When BaPtGe2 (#63) is calculated with r2SCAN meta-GGA, the calculated band gap is 0.00 eV.

When CrVO4-type thallium(III) phosphate is calculated with HSE06 hybrid DFT, the calculated band gap is 2.56 eV.

When Mg2MnSbO6 (P1) is calculated with r2SCAN+U, the modulus of rigidity is 91 GPa and the Young modulus is 230 GPa.

We ran r2SCAN meta-GGA on TcSi7O16 (P1) (remark: the magnetic order is undecided) and found that its largest atomic magnetic moment is 0.50 Bohr magnetons, its μ_0M is 0.03 T and its FM stabilisation energy against the most favourable competing order is 0.0 meV per magnetic atom.

We ran vdW-DF-cx on Ge2As2Se5 (#164) and found that its formation energy from the elements is -0.18 eV per atom.

We ran r2SCAN meta-GGA on Zr2CoCuSn2 (#156) and found that its formation energy from the elements is -0.47 eV per atom.

When P4O10 (I-43m) (no spin) is calculated with r2SCAN meta-GGA, the formation energy from the elements is -2.08 eV per atom. Experimentally, P4O10 (hexagonal, R3c) has a formation enthalpy of -2984 kJ/mol (298 K).

When a (10-14) slab of YZrN2 (#166) is calculated with the study of adsorption in HSE06+D4 (starting from r2SCAN's structures), the HSE06-D4 E_ad of H is -0.16 eV.

We ran r2SCAN+rVV10 on ZrSi2-type hafnium disilicide and found that its mean atomic volume is 16.1 Å^3/atom. Experimentally, it has a volume of 16.23 Å³/atom (diffraction).

When BiMg2O4 (#227) is calculated with r2SCAN meta-GGA, the theoretical density is 6.21 g/cm3, the decomposition energy (negative if stable) is 58 meV atom⁻¹, the E_coh is 4.54 eV per atom and the total DOS at the Fermi energy is 0.04 per eV per atom.

When FeNiPt2 (#123) is calculated with r2SCAN meta-GGA, the elongation of the Wulff polyhedron is 1, the flatness of the equilibrium crystal shape is 1.021, the weighted surface energy γ̄ (Wulff shape) is 2.02 J/m^2, the formation energy of a 5 nm nanoparticle is -0.084 eV per atom and the sphericity Ψ of the equilibrium particle shape is 0.92.

When a (001) slab of ordered AgAlTe0.5Se1.5 (#5) is calculated with band alignment (HSE06, as a correction to r2SCAN+rVV10), the HSE06 driving force for photocatalytic H₂ evolution at pH 7 is 0.12 eV, the E(O₂/H₂O) − E_V (HSE06, pH 7) is 0.84 eV and the HSE06 limiting driving force for water splitting at pH 7 on the most stable surface is 0.12 eV.

We ran r2SCAN meta-GGA on CuNb10N12 (#162) (remark: the magnetic order is undecided) and found that its magnetic moment per atom is 0.06 Bohr magnetons per atom.

We ran r2SCAN meta-GGA on MnRh5 (#65) and found that its magnetic moment per atom is 0.33 Bohr magnetons per atom.

We ran r2SCAN meta-GGA on a (010) slab of YTl2 (#65) and found that its γ_surf is 0.78 J/m^2.

When a (0001) slab of Zr4GaN2 (#194) is calculated with RPBE, the adsorption energy of intact N2 (RPBE) is -2.03 eV.